Simulation summary

Y3Cu4Ga2 (C2/m) by r2SCAN => elastic constant (C44) 41.3 GPa, elastic constant (C55) 29.9 GPa, elastic constant (C66) 37.9 GPa, elastic constant (C15) -8.7 GPa, elastic constant (C25) -9.1 GPa, elastic constant (C35) -19.8 GPa
MoCrGaC (P-6m2) by r2SCAN => elastic constant (C11) 314 GPa, elastic constant (C12) 110 GPa, elastic constant (C13) 117 GPa, elastic constant (C33) 304 GPa, elastic constant (C44) 113 GPa
C17H12F4O (P-1) by r2SCAN+rVV10 => field gradient Vzz (O) -19.7 ×10²¹ V/m², field gradient's asymmetry (O) 0.88, quadrupole coupling size (O) 12.2 MHz, highest NQR line (O) 3.28 MHz
ScMgCd2 (Fm-3m) by r2SCAN => interband ε2 (0.5 eV) 13, interband ε2 (0.75 eV) 20, interband ε2 (1 eV) 37, interband ε2 (1.25 eV) 28, interband ε2 (1.5 eV) 16, interband ε2 (2 eV) 12
Ba3GaAlSi2 (Imm2) by r2SCAN => plasma frequency 2.13 eV, rms Fermi velocity 3.86 ×10⁵ m/s, resistivity times mean free path 43.1 ×10⁻¹⁶ Ω m², lowest plasma frequency 0.66 eV, highest plasma frequency 3.03 eV, resistivity times mean free path along best axis 22.9 ×10⁻¹⁶ Ω m²
US4Cl (P-1) by r2SCAN+rVV10 => mean Bader charge (U) 2.11 e, mean Bader charge (S) -0.37 e, mean Bader charge (Cl) -0.62 e
CaAu4Ga2Sn (R-3m) by r2SCAN => permittivity at 633 nm (ε1) -21, permittivity at 633 nm (ε2) 25
Y6BiSb5 (C2/m) by r2SCAN+rVV10 => plasma frequency 2.19 eV, rms Fermi velocity 6.98 ×10⁵ m/s, resistivity times mean free path 72.7 ×10⁻¹⁶ Ω m², lowest plasma frequency 2.18 eV, highest plasma frequency 2.21 eV, resistivity times mean free path along best axis 71.4 ×10⁻¹⁶ Ω m²
Tl2MnBr4Cl (P4/mmm) by r2SCAN+U+rVV10 => magnetisation 0.19 T, spin polarisation at Fermi level 100 %
Rh (Cmcm) by r2SCAN => nearest neighbours (Rh–Rh) 2.57 Å
Na6MoBr12 (R-3) by HSE06 => calculated least direct gap 1.38 eV, calculated band gap with spin-orbit coupling 1.16 eV, calculated least direct gap with spin-orbit coupling 1.19 eV
Pb3(SeO3)2Cl2 (C2/c) by r2SCAN => elastic constant (C44) 11.4 GPa, elastic constant (C55) 16.8 GPa, elastic constant (C66) 27.8 GPa, elastic constant (C15) 5.6 GPa, elastic constant (C25) 1.6 GPa, elastic constant (C35) 12.0 GPa
LaNi2Al (Pmmn) by r2SCAN => nearest neighbours (Ni–Al) 2.43 Å, nearest neighbours (La–Ni) 2.82 Å
Cs2AgAl3F12 (R-3m) by r2SCAN => electron density of states mass 0.65 m_e, effective density of conduction states at 300 K 1.3e+19 per cm³, distance to the next conduction band 2.80 eV, hole density of states mass 43 m_e, effective density of valence states at 300 K 7.1e+21 per cm³, distance to the next valence band 0.00 eV
RhGeTe (P21) by r2SCAN => electrons per atom (filled shells, Te 5s) 1.8, band centre from the valence band top (filled shells, Te 5s) -12.01 eV, electrons per atom (filled shells, Te 5p) 4.0, band centre from the valence band top (filled shells, Te 5p) -3.83 eV
Sm-211 (BaSm2CuO5) by r2SCAN+U => mean Bader basin volume (Ba) 23.4 Å³, mean Bader basin volume (Sm) 14.7 Å³, mean Bader basin volume (Cu) 10.0 Å³, mean Bader basin volume (O) 13.4 Å³
C8H17N3O5 (P21) by r2SCAN+rVV10 => nearest neighbours (H–O) 0.97 Å, nearest neighbours (H–N) 1.02 Å, nearest neighbours (C–H) 1.09 Å, nearest neighbours (C–O) 1.24 Å
MgZr2Pt9 (P4/mmm) by r2SCAN => absorption of a small sphere in water (400 to 700 nm) 7.8 μm²/μm³, absorption of a small sphere in water (700 to 1350 nm) 2.8 μm²/μm³
Ga2AlCrO6 (R3) by r2SCAN+U => electrons per atom (filled shells, Ga 4s) 0.5, band centre from the valence band top (filled shells, Ga 4s) -6.39 eV, electrons per atom (filled shells, Ga 4p) 0.7, band centre from the valence band top (filled shells, Ga 4p) -4.44 eV, electrons per atom (filled shells, Al 3p) 0.6, band centre from the valence band top (filled shells, Al 3p) -4.49 eV
CoU2O6 (P321) by r2SCAN+U => hole mass (along c) 35 m_e
Sc3Ti2Zn3 (Immm) by r2SCAN => states at the Fermi level 0.83 per eV per atom
Tl4Sn5S12 (P-1) by r2SCAN+rVV10 => electron mass (at 3° from a) 0.36 m_e, electron mass (at 3° from the normal to the ac plane) 1.2 m_e, electron mass (at 3° from c) 1.8 m_e
Lu(OH)2Cl (P21/m) by HSE06 => calculated band gap 6.38 eV
Ca2Ni3CuGe4 (P-4m2) by r2SCAN => states at the Fermi level 0.47 per eV per atom
MgIrZn4 (P6/mmm) by r2SCAN => absorption of a small sphere in water (400 to 700 nm) 18 μm²/μm³, absorption of a small sphere in water (700 to 1350 nm) 4.6 μm²/μm³
BiCuOS (C2221) by r2SCAN => r2SCAN gap without the coupling 1.13 eV [measured: BiCuOS (P4/nmm): band gap = 1.07 eV (powder, infrared diffuse reflectance)]
cubic perovskite SrNbO3 (Pm-3m) by r2SCAN => elastic constant (C11) 376 GPa, elastic constant (C12) 97.5 GPa, elastic constant (C44) 66.7 GPa
Ti4RhPd (P4/mmm) by r2SCAN => volume 15.6 Å³ per atom
Cs3SbSe3 (P213) by r2SCAN+rVV10 => bulk over shear modulus 2.23, longitudinal sound speed 2.18 km/s, transverse sound speed 1.15 km/s, mean sound speed 1.29 km/s, Debye temperature 111 K, minimum lattice thermal conductivity 0.21 W/(m K)
TiGaAl2 (I4/mmm) by r2SCAN => states at the Fermi level 0.36 per eV per atom
Fe3Zn (Cmmm) by r2SCAN => field gradient Vzz (Zn) 2.94 ×10²¹ V/m², field gradient's asymmetry (Zn) 0.93, quadrupole coupling size (Zn) 8.67 MHz, highest NQR line (Zn) 2.32 MHz
Ca2CdSb2 (Pnma) by r2SCAN+rVV10 shifted to the HSE06 gap => calculated onset above band gap 0.55 eV, onset of direct absorption at 10 per μm 2.17 eV, direct absorption at 589 nm 7.3 per μm, efficiency of an ideal solar cell 0.5 μm thick by direct absorption 16.3 %